According to PBE+D3(BJ), the ordered Cd₀.₅Zn₀.₅S (112̄0) surface [P3m1, no. 156] (5.9 Å film) has an ionization potential of 6.08 eV.
At the DFT (PBE) level, Ta₅NbN₆ [Cm, no. 8] (remark: doubtful) shows a density of states within about 0.4 eV of the Fermi level of 0.113 states/eV per atom.
At the MACE-MPA-0 (machine-learned potential) level, the anti-CdI2-type Ag₂F (101̄0) surface (10.2 Å film) shows a surface energy of 0.59 J/m².
According to DFT (PBEsol), ordered In₀.₃₇₅Ga₀.₃₇₅Al₀.₂₅As [Pm, no. 6] has a formation energy of -0.28 eV per atom.
According to DFT (PBE), a neutral Be vacancy defect (12-fold site) in Be₁₂Ta [C2/m, no. 12] (26-atom cell, Be-rich) (remark: doubtful: it includes the strain energy of another functional's geometry) has a formation energy of 1.58 eV.
According to rev-vdW-DF2, PbBr₂ [Cmce, no. 64] (remark: doubtful: a label or description may not fit the structure that was computed) has a volume of 36.5 Å³ per atom. Experiment gives PbBr2 (Pnma) a volume of 30.34 Å³/atom (diffraction).
According to PET-OMat-S (machine-learned potential), a neutral In antisite on the Ga site (site 2 of 2) in ordered In₀.₅Ga₀.₂₅Al₀.₂₅N [P3m1, no. 156] (48-atom cell, from the pure elements) has a formation energy of 0.92 eV.
According to MACE-MPA-0 (machine-learned potential), ordered Si₀.₅Ge₁.₅N₂O [P1, no. 1] has a shear modulus (Hill average) of 61.91 GPa, a Young's modulus (Hill average) of 152.6 GPa, a highest zone-centre vibration of the computed cell of 915.2 cm⁻¹, an energy of mixing from Si2N2O and Ge2N2O in the Cmc21 structure of 0.323 meV/atom, a Poisson's ratio (Hill average) of 0.233 and a longitudinal speed of sound in a polycrystal of 6.627 km/s.
According to DFT (PBE), a neutral Cu interstitial in In2Ga3As5 [Cm] (30-atom cell, from the pure elements) (remark: doubtful) has a formation energy of 1.26 eV.
According to DFT (r2SCAN), Li substituting for Mg (13-fold site) in MgAl [P2/m] (5.56% Li) has a density of states within about 0.4 eV of the Fermi level of 0.387 states/eV per atom.
According to DFT (PBEsol), NbV [Pm3̄m, no. 221] has a bulk modulus of 186 GPa. Experiment gives NbV (alloy, Im-3m) a bulk modulus of 153.8 GPa (from elastic constants measured by in-situ neutron diffraction).
According to DFT (PBEsol), PbCd₅SeS₄Te [Cm, no. 8] has a mean electron effective mass of 0.34 electron masses.
According to DFT (PBEsol), ordered MgSn₀.₅Si₀.₂₅Ge₀.₂₅N₂ [P1, no. 1] has a volume of 12.5 Å³ per atom.
At the DFT (PBEsol) level, a Li substitutional on Ni in rock salt NiO (25% Li) (remark: not the ground state; doubtful) shows a density of states within about 0.4 eV of the Fermi level of 0.670 states/eV per atom, a net spin moment of the cell of 0.000 μB and a largest spin moment on one atom of 0.000 μB.
According to PBE0@PBE, the ordered Mg₀.₅Zn₀.₅O (100) surface [Pmn2₁, no. 31] (5.0 Å film) has a calculated smallest direct gap of 4.711 eV. As measured, Mg0.5Zn0.5O (alloy, P63mc) has a band gap of 4.5 eV (film).
At the DFT (PBEsol) level, the (11-20) surface of Ga4AlP2As3 [R3m] (5.9 Å film) shows a surface energy of 0.81 J/m².